First-principles data

## orthorhombic SnGeO₄ [Pnc2, #30], (001) biaxial strain, ε = +1.5%
revTPSS results
computed smallest direct gap: 1.324 eV

## zinc-blende CdSe
PET-OMAD-S+D3(BJ) (machine-learned potential) results
volume: 27.3 Å³/atom
expt.: CdSe (P63mc): volume 28.05 Å³/atom (diffraction)

## Zr2Ag [Cmmm]
EAM (force field) results
volume: 21.4 Å³/atom
expt.: Zr2Ag (I4/mmm): volume 21.08 Å³/atom (diffraction)

## monoclinic AlGaNP [Pc, #7]
PET-MAD-S 1.6 (machine-learned potential) results
volume: 15.2 Å³/atom

## monoclinic KNaH₂S₂ [Pm, #6], (001) biaxial strain, ε = -0.5%
r2SCAN meta-GGA results
energy relative to the unstrained cell: 0.111 meV/atom
mean in-plane stress, positive in tension: -0.182 GPa

## rhombohedral NaLiTaNbO₆ [R3, #146], (112̄0) biaxial strain, ε = -3%
revPBE results
energy relative to the unstrained cell: 15.09 meV/atom
mean in-plane stress, positive in tension: -7.206 GPa

## cubic Ba₂SnTiO₆ [Fm3̄m, #225]
DFT (PBE) results
formation energy: -2.62 eV/atom

## trigonal NiZnSn₂ [P3̄m1, #164], under 5 GPa pressure
DFT (PBEsol) results
density of states within about 0.2 eV of the Fermi level: 0.358 states/eV per atom
mean Fermi velocity: 9.353 10⁵ m/s